ordered Si0.5Ge0.5 [Imm2], at 2 GPa / SCAN / theoretical lowest direct bandgap: 0.541 eV
tetragonal BaO2, -4.5% biaxial strain in the (110) plane / HSEsol / theoretical band-gap energy: 3.56 eV
Au2 S2 Se2 Si1 Zn1 [C2], on the lattice of Ag2ZnSiSe2S2 / DSH / theoretical band-gap energy: 1.97 eV
Cu1 Ni5 [P4/mmm] / LDA / DOS within ~0.2 eV of EF: 1.534 states/eV per atom / spin polarization around the Fermi energy: -73.68 % / largest on-site spin moment: 0.615 μ_B
C5 Si2 Ti1 W2 [P3m1] / HSE06 / average volume per atom: 11.8 Å³/atom
NaAg3HfS4 [P-43m] / LDA / conduction-band effective mass: 0.28 mₑ
Mo4 N6 V1 Zr1 [R3] / HISS / DOS within ~0.4 eV of EF: 0.470 states/eV per atom
Ba1 S2 Sn1 [Pm] / WC / average volume per atom: 27.2 Å³/atom [measured: Ba1 S2 Sn1 (P21/c): volume 28.57 Å³/atom (diffraction)]
C1 Se1 Ti1 Zr1 [R3m] / PBEsol / formation energy per atom: -1.21 eV atom⁻¹
ScCuSe2 [C2/m] / r2SCAN / formation energy per atom: -1.30 eV atom⁻¹
Ru5Pt3 [Amm2] / r²SCAN+SOC / average volume per atom: 14.2 Å³/atom
In1 Ru2 Ta1 [Fm-3m] / PBEsol / incompressibility: 245 GPa
TaRuCo [P63/mmc], -3% uniaxial strain along [0001] / HSE06 / theoretical band-gap energy: 0.00 eV
Ag1 Cu7 S4 [Cm] / rVV10 / formation energy per atom: -0.08 eV atom⁻¹
L12 PdCu3 [Pm-3m] / LDA / lowest zone-center optical phonon frequency (negative if imaginary): 156.0 cm-1
In1 Na1 Te2 [P-4m2] / PET-MAD-S 1.6 (machine-learned potential) / lowest zone-center optical phonon frequency (negative if imaginary): 39.08 cm-1
Nb2 W1 [P-1], on the lattice of WMo2 / MACE-MPA-0 (machine-learned potential) (remark: without LO-TO splitting) / highest-frequency Γ mode without LO–TO splitting: 305 cm-1
alpha-BaZrP2O8 [C2/m] / r²SCAN+D3(BJ) / average volume per atom: 14.8 Å³/atom
BaAuNiGa [R3m] / r2SCAN / average volume per atom: 23.7 Å³/atom
Al1 C3 W8 [P422] / MACE-MPA-0 (machine-learned potential) / highest phonon frequency at q = 0 for the cell used in the calculation: 414.1 cm-1
Zn2SCl2 [P-3m1] / SevenNet-0+D3(BJ) (machine-learned potential) (remark: without LO-TO splitting) / highest-frequency Γ mode without LO–TO splitting: 259 cm-1
CuAu-type CuInS2, +1% biaxial strain in the (001) plane, other dimensions held / BEEF-vdW / strain energy: 1.602 meV per atom / direction-averaged in-plane stress σip (positive for tension): 1.263 GPa
C2 Rh1 Y1 [Amm2], -2% uniaxial strain along [010] / OFR2 / average volume per atom: 13.1 Å³/atom
Cl2 F2 In1 K1 [P4/mmm] / HSE06 / formation energy per atom: -2.17 eV atom⁻¹